Computed values

compound	space group	system	method	average volume per atom [Å^3/atom]	expt.
Cu<sub>2</sub>CdSiSTe<sub>2</sub>Se	Cm, No. 8	-	LDA	23.2	-
GaAl<sub>2</sub>NAs<sub>2</sub>	Imm2, No. 44	-	PBEsol	18.1	-
HfGeO4	I41/a	-	PET-OMat-S (machine-learned potential)	10.5	volume = 10.34 Å³/atom (diffraction)
TaW<sub>2</sub>C<sub>2</sub>	C2/m, No. 12	-	HSE12s	11.7	-
Sr<sub>2</sub>CdSb<sub>2</sub>	Cmc2<sub>1</sub>, No. 36	-0.5% uniaxial strain along [001]	r2SCAN	34.0	-
GaP	-	-	GFN1-xTB (tight binding)	22.5	volume = 20.24 Å³/atom (diffraction)
NaTlS<sub>2</sub>	R-3m, No. 166	-	r2SCAN	22.2	-
CsK2RbAu2P2	Pm	-	r2SCAN	30.9	-
K<sub>2</sub>Li<sub>2</sub>SnTe<sub>4</sub>	C222, No. 21	-	r2SCAN+D3(BJ)-ATM	33.8	-
LiPbSb	P4/nmm, No. 129	-	PBEsol	25.0	-
InGa<sub>2</sub>BP<sub>4</sub>	R3m, No. 160	+1% biaxial strain in the (0001) plane	HISS	19.4	-
Cs2SrCdCl6	Fm-3m	-	optB88-vdW	32.6	-